First-principles data

C4H4TlI3N2 (space group P-1) (+0.75% uniaxial strain along [010]) was studied in PBE0+SOC, where its theoretical bandgap equals 3.4 eV.
Experiment gives unstrained La2NiO4 (K2NiF4 type, I4/mmm) a band gap of 4.0 eV. Within r2SCAN, lanthanum nickel oxide (La<sub>2</sub>NiO<sub>4</sub>) (space group I4/mmm, No. 139) (ε<sub>biax</sub> = +2% in the (001) plane, all other strains zero) is found to have a theoretical bandgap of 0.2 eV.
C<sub>4</sub>Si<sub>2</sub>VW (space group P3m1, No. 156) (using the NbWSi<sub>2</sub>C<sub>4</sub> cell parameters) was studied in SCAN, where its theoretical bandgap equals 0.0 eV.
As<sub>3</sub>AuO<sub>6</sub> (space group P2/m, No. 10) was studied in r²SCAN0, where its theoretical bandgap equals 2.3 eV.
Within HSE06, Fe2RuB3 (space group R32) is found to have a theoretical bandgap of 0.0 eV.
As measured, WSSe (P3m1) has an optical gap of 1.89 eV (film, 1 layer, 4 K, reflectance contrast and photoluminescence). Within LDA, WSSe (space group Pm) (+0.75% uniaxial strain along [001]) is found to have a theoretical bandgap of 0.9 eV.
C<sub>2</sub>CdMgN<sub>4</sub> (space group R-3m, No. 166) was studied in GW (G0W0 from r²SCAN), where its theoretical bandgap equals 5.0 eV.
copper cadmium mercury chloride (Cu<sub>4</sub>CdHgCl<sub>8</sub>) (space group Amm2, No. 38) was studied in HSE06, where its theoretical bandgap equals 2.0 eV.
Hf3Zr3FeBi2 (space group P-62m) was studied in AM05, where its theoretical bandgap equals 0.0 eV.
Within HSE06+D3(BJ), C<sub>4</sub>H<sub>12</sub>Pb (space group Pnma, No. 62) is found to have a theoretical bandgap of 5.3 eV.
Al<sub>4</sub>As<sub>4</sub>GaP (space group Imm2, No. 44) was studied in HLE17, where its theoretical bandgap equals 2.2 eV.
AsCa<sub>2</sub>Cs<sub>2</sub>P (space group I-4m2, No. 119) was studied in DD-RSH-CAM, where its theoretical bandgap equals 2.6 eV.
Within r2SCAN, ytterbium ruthenium sulfide (YbRuS<sub>3</sub>) (space group Pnma, No. 62) is found to have a theoretical bandgap of 0.0 eV.
barium nickel oxide (Ba<sub>3</sub>NiO<sub>4</sub>) (space group R-3c, No. 167) (-0.5% biaxial strain parallel to (0001)) was studied in HLE16, where its theoretical bandgap equals 0.9 eV.
HfS<sub>3</sub>TeV (space group P3m1, No. 156) (+1.5% biaxial strain parallel to (0001)) was studied in PBEsol+DMFT, where its theoretical bandgap equals 0.0 eV.
As measured, unstrained Y2S3 (monoclinic, P21/m) has a band gap of 2.58 eV. yttrium sulfide (Y<sub>2</sub>S<sub>3</sub>) (space group P2<sub>1</sub>/m, No. 11) (using the Bi<sub>2</sub>S<sub>3</sub> cell parameters) was studied in DD-r²SCANH, where its theoretical bandgap equals 3.4 eV.
Within HSE06, SrZn<sub>3</sub>Ga intermetallic (space group I4mm, No. 107) (+1.5% biaxial strain parallel to (110)) is found to have a theoretical bandgap of 0.0 eV.
Within SCAN, AsAu<sub>2</sub>Ca<sub>2</sub>Sb (space group P3m1, No. 156) is found to have a theoretical bandgap of 0.0 eV.
Within PBEsol+DMFT, calcium magnesium cobalt silicide (CaMgCo<sub>2</sub>Si<sub>2</sub>) (space group P-3m1, No. 164) is found to have a theoretical bandgap of 0.0 eV.
Experiment gives unstrained As2Te3 (C2/m) a band gap of 1.0 eV (298 K). β-As<sub>2</sub>Te<sub>3</sub> (ε<sub>biax</sub> = +2.25% in the (0001) plane, all other strains zero) was studied in HSE06+D3, where its theoretical bandgap equals 0.4 eV.
Within HSE06, AsCdGe<sub>2</sub>HgP<sub>3</sub> (space group P1, No. 1) is found to have a theoretical bandgap of 1.0 eV.
MnFeCd intermetallic (space group Pnma, No. 62) (using the MnFeGa cell parameters) was studied in HSE06, where its theoretical bandgap equals 0.0 eV.
manganese germanide (Mn<sub>8</sub>Ge) (space group I4/mmm, No. 139) was studied in HSEsol, where its theoretical bandgap equals 0.0 eV.
Within HSE06+D3(BJ), Hf<sub>3</sub>SSe<sub>3</sub>Te<sub>2</sub> (space group Cm, No. 8) (+1.6% biaxial strain parallel to (100)) is found to have a theoretical bandgap of 0.6 eV.
Within HSE06, TaRuCoAl (space group Pmmm) is found to have a theoretical bandgap of 0.0 eV.
FeCoAl<sub>2</sub> intermetallic (space group P4/mmm, No. 123) was studied in r²SCAN-L, where its theoretical bandgap equals 0.0 eV.
Within PBEsol, CuAu<sub>2</sub>Sn<sub>4</sub> intermetallic (space group C2/m, No. 12) is found to have a theoretical bandgap of 0.0 eV.
BIn<sub>3</sub>N<sub>2</sub>P<sub>2</sub> (space group P3m1, No. 156) (ε<sub>biax</sub> = -3.6% in the (0001) plane, all other strains zero) was studied in HSE06, where its theoretical bandgap equals 0.0 eV.
Ag3SeO3F3 (space group R3) was studied in PBEsol, where its theoretical bandgap equals 0.0 eV.
SnSc4Te7 (space group P-3m1) was studied in TPSSh, where its theoretical bandgap equals 0.7 eV.
Within DD-RSH-CAM, F<sub>6</sub>NNbO<sub>2</sub> (space group C2/m, No. 12) (at p = 1 GPa) is found to have a theoretical bandgap of 10.0 eV.
Within HSE12s, Mg<sub>3</sub>Pb<sub>3</sub>S<sub>2</sub>Se<sub>4</sub> (space group P-3m1, No. 164) is found to have a theoretical bandgap of 0.9 eV.